At the LDA level, rock salt gallium telluride (-2% [111] uniaxial strain) (remark: without LO-TO splitting) shows a highest Γ-point phonon frequency of 100 1/cm. In experiments on unstrained GaTe (monoclinic layered, C2/m), the highest zone-centre phonon is 280 cm⁻¹ (300 K, Raman spectroscopy).
At the PBEsol level, tetragonal SrTiPt<sub>2</sub>Ga (I-4m2) shows a density of states within about 0.2 eV of the Fermi energy of 0.992 states/eV per atom, a polycrystalline shear modulus in the Voigt-Reuss-Hill approximation of 27.42 GPa, an aggregate Young's modulus Y (VRH) of 76.07 GPa, an elastic stiffness coefficient c<sub>11</sub> of 123.9 GPa, an elastic stiffness coefficient c<sub>12</sub> of 102.2 GPa and an elastic stiffness coefficient c<sub>13</sub> of 97.52 GPa.